Computed values

## Rb2AgI3 (Pnma)
r²SCAN+rVV10 results
volume: 41 Å³ per atom
experiment: volume 41.90 Å³/atom (diffraction)

## Ti3GaC (Cmcm)
r2SCAN results
states at the Fermi level per eV per atom of its element (Ti 3d): 0.93
states at the Fermi level per eV per atom of its element (Ga 4s): 0.012
states at the Fermi level per eV per atom of its element (Ga 4p): 0.15
states at the Fermi level per eV per atom of its element (C 2p): 0.047

## orthorhombic Hf₂Zr₃Zn₃ (No. 71)
r2SCAN results
bulk modulus: 109 GPa

## triclinic C₁₃H₉IN₂O₂ (No. 2)
r²SCAN+rVV10 results
hole mass (at 5° from c): 4.9 m_e
hole mass (at 13° from b): 22 m_e
hole mass (at 13° from the normal to the bc plane): 43 m_e

## orthorhombic Rb₂CoTiS₄ (No. 70)
HSE06 results
calculated least direct gap: 2.83 eV

## Eu7H12Br2 (P-6)
HSE06 results
calculated band gap: 2.4 eV

## tetragonal Ga₂TeSe₄ (No. 87)
r²SCAN+rVV10 results
distance to the next valence band: 0.85 eV

## rhombohedral K₃Ir₂O₆ (No. 148)
r2SCAN results
nearest neighbours (Ir–O): 1.99 Å
nearest neighbours (K–O): 2.63 Å

## orthorhombic BaCu₃O₄ (No. 65)
r2SCAN results
hole mass (along a): 0.59 m_e
hole mass (along b): 1.1 m_e

## Ca2CrRuO6 (P21/c)
r²SCAN+U results
field gradient Vzz (Ca): -2.07 ×10²¹ V/m²
field gradient's asymmetry (Ca): 0.42
quadrupole coupling size (Ca): 2.04 MHz
highest NQR line (Ca): 0.430 MHz
field gradient Vzz (Cr): -0.49 ×10²¹ V/m²
field gradient's asymmetry (Cr): 0.74

## tetragonal Ca₂NiRh₃Sb₄ (No. 115)
r2SCAN results
field gradient Vzz (Ca): 0.61 ×10²¹ V/m²
field gradient's asymmetry (Ca): 0.56
quadrupole coupling size (Ca): 0.598 MHz
highest NQR line (Ca): 0.124 MHz
field gradient Vzz (Ni): 0.00 ×10²¹ V/m²

## MoRh4Pt3 (I4/mmm)
r2SCAN results
bulk modulus: 277 GPa

## tetragonal FeRu₂Al₃ (No. 123)
r2SCAN results
absorption of a small sphere in water (400 to 700 nm): 17 μm²/μm³
absorption of a small sphere in water (700 to 1350 nm): 6.4 μm²/μm³

## Ti4Nb4Ru (Fmmm)
r2SCAN results
absorption of a small sphere in water (400 to 700 nm): 12 μm²/μm³
absorption of a small sphere in water (700 to 1350 nm): 3.8 μm²/μm³

## Ca2Ni3CuGe4 (P-4m2)
r2SCAN results
electrons per atom (filled shells, Ge 4p): 3.3
band centre from the Fermi level (filled shells, Ge 4p): -3.22 eV

## hexagonal Cd(SH)Br (No. 186)
r²SCAN+rVV10 shifted to the HSE06 gap results
onset of direct absorption at 1 per μm: 3.89 eV
calculated onset above band gap: 0.25 eV
onset of direct absorption at 10 per μm: 4.89 eV
direct absorption at 589 nm: 0.00 per μm
efficiency of an ideal solar cell 0.5 μm thick by direct absorption: 0.2 %